DFT results

* Hg3MoO4 [P2/c]: HSE06 calculated E_g (direct) 1.94 eV, calculated band gap including spin-orbit coupling 1.57 eV
* Cu2ZnTiTe4 [P-42m]: HSE06 calculated E_g (direct) 2.00 eV
* WSeS [P-3m1]: HSE06 calculated E_g (direct) 1.21 eV [expt.: WSeS (alloy, P63/mmc): optical gap 1.77 eV (1 layer, micro-photoluminescence peak)]
* In4Ta4O3(CN2)F16 [I4mm], no spin: HSE06 calculated E_g (direct) 4.11 eV, density 4.05 g cm⁻³
* rubidium germanium chloride (RbGeCl3) [Pnma]: r²SCAN calculated E_g (direct) 3.57 eV [expt.: RbGeCl3 (P21/m): optical gap 3.9 eV (powder, UV-visible absorption edge)]
* tin monoselenide (SnSe) [P6_3mc]: HSE06 calculated E_g (direct) 2.60 eV, density 4.11 g cm⁻³, E_hull (compound itself excluded from the hull) 94 meV/atom [expt.: SnSe (Pnma): density 6.18 g/cm³ (theoretical (fully dense) density); SnSe (orthorhombic, Pnma): smallest direct gap 1.2 eV (300 K)]
* (B3P4H16)(BF4) [Cm]: HSE06 calculated E_g (direct) 6.93 eV
* Zn2BeS3 [P-4m2]: HSE06 calculated E_g (direct) 3.78 eV, density 3.63 g cm⁻³, E_hull (compound itself excluded from the hull) 38 meV/atom
* ZrNb3O6 [R-3]: HSE06 calculated E_g (direct) 2.18 eV
* In3AlP4 [P-43m]: HSE06 calculated E_g (direct) 2.02 eV [expt.: In3AlP4 (alloy, P63mc): band gap 2.05 eV (nanostructure, 300 K, cathodoluminescence)]
* ordered CsRb1.5K0.5TaO4 [R3]: r²SCAN calculated E_g (direct) 4.09 eV
* Ta2O3Br3 [P4/mmm]: HSE06 calculated E_g (direct) 1.75 eV, density 4.49 g cm⁻³